Computed values

alpha-B (R-3m), -0.8% biaxial strain in the (10-10) plane by HSE -> calculated lowest direct band-gap energy E_dir 2.365 eV [lab value: B (amorphous): smallest direct gap = 2.08 eV (298 K, onset of direct absorption, tentative assignment, 0.37 um film, optical absorption)]
rock-salt zinc monoxide (Fm3̄m), shear strain of +3% between the [110] and [001] directions by GGA-PBE -> calculated lowest direct band-gap energy E_dir 1.798 eV [lab value: unstrained ZnO (wurtzite, P63mc): band gap = 3.35 eV (300 K, direct)]
Al₅InN₆ (P31m), under biaxial strain of +3% in the (0001) plane, other dimensions fixed by HSE -> calculated lowest direct band-gap energy E_dir 3.655 eV
W₃MoO₁₂ (I4mm), +2% strain applied along the [110] axis by HSE06@PBE -> calculated lowest direct band-gap energy E_dir 1.992 eV
GeSiO₄ (I4̄) by optB88-vdW -> calculated lowest direct band-gap energy E_dir 4.592 eV
InGaAlP3 (P3m1), -1% biaxial strain in the (0001) plane by GW (G0W0 from PBE) -> calculated lowest direct band-gap energy E_dir 2.025 eV
Ba₃SrTa₂O₉ (P6₃/mmc), -1.6% (101̄0) biaxial strain by GGA-PBEsol -> calculated lowest direct band-gap energy E_dir 3.860 eV
GaAlPSb (Pmm2) by r²SCAN+rVV10 -> calculated lowest direct band-gap energy E_dir 0.674 eV
ScPbPBr2 (P-6m2) by GW (G0W0 from PBE) -> calculated lowest direct band-gap energy E_dir 1.608 eV
GeC₂O₆ (C2) by GGA-PBE -> calculated lowest direct band-gap energy E_dir 4.507 eV
wurtzite BP (P63mc) by GGA-PBE -> calculated lowest direct band-gap energy E_dir 2.744 eV [lab value: BP (F-43m): smallest direct gap = 4.25 eV (film, photo- and electroreflectance)]
Pb2TiSnO6 (I4/m) by r²SCAN -> calculated lowest direct band-gap energy E_dir 2.772 eV